First-principles data

## FePt5 (space group C2/m), +2% biaxial strain in the (100) plane
DFT (r2SCAN) results
density of electronic states g(E) within roughly 0.2 eV on either side of the Fermi level: 0.833 states/eV per atom
spin polarisation near the Fermi level: -19.50 %
maximum site-projected spin moment: 3.443 μ_B

## AuAl (space group P21/m), +0.5% uniaxial strain along [001]
PET-OMAD-S (machine-learned potential) results
remark: doubtful: it relaxed to a cell whose proportions differ from the given one's by over 8%
volume per atom: 17.0 A^3/atom

## thiourea phase V (CH4N2S), at 4 GPa
HSE06+D3 results
a-axis length: 6.725 Å
lattice parameter b: 8.027 Å
c: 5.229 Å
ρ: 1.791 g/cc
mean nearest-neighbour distance: 1.137 Å
shortest bond length from C to its first coordination sphere: 1.324 Å
experimental value: CH4N2S (Pnma): a = 7.657, b = 8.588, c = 5.485 Å (diffraction, on the paper's own axes)

## AgCrZr2 (space group P4/mmm), +2% biaxial strain in the (001) plane, other dimensions held
DFT (r2SCAN) results
mean nearest-neighbour distance: 2.864 Å
shortest bond length from Cr to its first coordination sphere: 2.789 Å
longest Cr bond length in the first coordination shell: 2.789 Å

## Al2SSe2 (space group Cc), +0.5% uniaxial strain along [001]
hybrid DFT (HSE06) results
effective mass of electrons: 0.26 m₀

## CsMg2NaP2 (space group P4mm)
vdW-DF2 results
volume per atom: 28.5 A^3/atom

## OsS2 (space group Pnnm)
optB86b-vdW results
theoretical band-gap energy: 0.19 eV
experimental value: OsS2 (Pa-3): optical gap = 2.0 eV (300 K, direct)

## CdMg4Te8Zn3 (space group C2)
DFT (r2SCAN) results
theoretical smallest direct gap: 2.306 eV

## MoO6TiZr (space group Cm)
hybrid DFT (HSE06) results
maximum site-projected spin moment: 1.696 μ_B

## Pt2Ni3B2 (space group C2/m)
r2SCAN+rVV10 results
density of electronic states g(E) within roughly 0.2 eV on either side of the Fermi level: 0.455 states/eV per atom

## AlBa3FO4 (space group I4/mcm), on the lattice of Sr3AlO4F
DFT (r2SCAN) results
remark: doubtful
harmonic average of the effective mass of holes over crystal directions: 2.095 m₀

## C5H4N2O3S2 (space group P-1)
SevenNet-0+D3(BJ) (machine-learned potential) results
ΔH_f: -0.47 eV/atom

## A15 SnV3
HSE12s results
density of electronic states g(E) within roughly 0.2 eV on either side of the Fermi level: 0.775 states/eV per atom

## CsGeH (space group P2_1/m)
hybrid DFT (HSE06) results
theoretical smallest direct gap: 1.439 eV

## A7 P
r2SCAN+D3(BJ) results
a-axis length: 3.439 Å
c: 9.045 Å
ρ: 3.330 g/cc
mean nearest-neighbour distance: 2.287 Å
shortest bond length from P to its first coordination sphere: 2.287 Å
longest P bond length in the first coordination shell: 2.287 Å
experimental value: P (phase not stated): density = 1.83 g/cm³ (293 K)

## AuCu2Ni3Sn2 (space group Amm2)
DFT (r2SCAN) results
ΔH_f: -0.02 eV/atom

## AlCdInS2Te2 (space group C2)
DFT (PBEsol) results
effective mass of electrons: 0.18 m₀

## AuCs5O2Te (space group P4/mmm)
hybrid DFT (HSE06) results
theoretical smallest direct gap: 2.221 eV
median optical excitation energy: 6.962 eV

## Al11Ti5 (space group P4mm), +2.4% uniaxial strain along [110]
DFT (PBEsol) results
volume per atom: 15.8 A^3/atom

## Fe2Se4Sr (space group I4/m), +1.6% biaxial strain in the (001) plane
hybrid DFT (HSE06) results
total magnetic moment per atom: 0.86 μB/atom

## Cu4ScZr3 (space group I4/mmm), I4/mmm order with 50% unlike pairs
GAM results
density of electronic states g(E) within roughly 0.4 eV on either side of the Fermi level: 1.175 states/eV per atom

## Fe3Pd (space group Cmmm)
DFT (LDA) results
remark: doubtful: it includes the strain energy of another functional's geometry
ΔH_f: 0.13 eV/atom

## Cu4ZnZr (space group F-43m)
DFT (LDA) results
theoretical band-gap energy: 0.00 eV

## O2Si (space group I4_1/amd), +1% uniaxial strain along [100]
non-SCC DFTB (tight binding) results
E(ε) − E(0): 0.662 meV/atom
σ (uniaxial, tension positive): 1.123 GPa